We ran r2SCAN meta-GGA on Te substituting for I (3-fold site) in Rb2NbBr2I4 (C2/m) (1 in 16) and found that its unit-cell parameter a is 10.43 Å, its lattice parameter b is 11.77 Å, its c-axis lattice parameter is 7.769 Å, its ⟨dNN⟩ at the dopant site is 2.541 Å and its relative change in volume per atom is 0.029 %.

We ran PBEsol+SOC on the TiMnIrZn(110) surface (#216) (4.2 Å thick film) (remark: doubtful) and found that its work function is 4.22 eV.

We ran HSE06 hybrid DFT on Ca2Bi2TeSe3Br2 (#8) (remark: doubtful: it includes the strain energy of another functional's geometry) and found that its mixing enthalpy with respect to C2/m CaBiSe2Br and C2/m CaBiTe2Br is -1.157 meV per atom.

We ran BLYP on ZnAl2Se4 (zinc aluminum selenide) (#121) and found that its computed minimum direct band gap is 2.287 eV. When ZnAl2Se4 (I-4) is measured, the band gap is 3.52 eV (13 K, optical energy gap).

We ran DFT-LDA on a neutral Sn monovacancy in MgSc2SnN4 (#25) (32 atoms per supercell) (remark: doubtful: the moment doesn't fit the electron count, so bands are partly filled on this k-mesh) and found that its total magnetic moment per cell is 3.47 Bohr magnetons and its maximum local spin moment is 1.255 Bohr magnetons.

When Ga4AlP3As2 (R3m) is calculated with DFT (PBEsol), the bulk modulus K is 79 GPa.

When BaNiGe2 (#166) is calculated with HSEsol+SOC, the N(E) within ~0.2 eV of EF is 0.328 states/eV per atom and the average band velocity magnitude at EF is 6.546 10⁵ m/s.

When the (001) surface of AgBS2 (C2/c) (9.2 Å film) is calculated with r2SCAN meta-GGA, the γ_surf is 0.32 J/m^2.

We ran r2SCAN meta-GGA on the MgZr3(001) surface (#59) (11.0 Å thick film) and found that its work function is 3.55 eV.

We ran DFT-LDA on Nb2B3 (#15) and found that its N(E) within ~0.4 eV of EF is 0.289 states/eV per atom.

When a neutral Pt-on-Ti antisite in TiPt2S2Se4 (P-3m1) (36-atom cell, from the pure elements) is calculated with MACE-MPA-0 (machine-learned potential) (remark: doubtful: it includes the strain energy of another functional's geometry), the defect formation enthalpy ΔHf is 3.39 eV.

We ran PBEsol+DMFT on MgCr5Te3Se5 (#8) and found that its largest long-lived d-shell local moment in the paramagnetic state is 3.916 Bohr magnetons and its largest equal-time local magnetic moment of any d shell is 4.055 Bohr magnetons.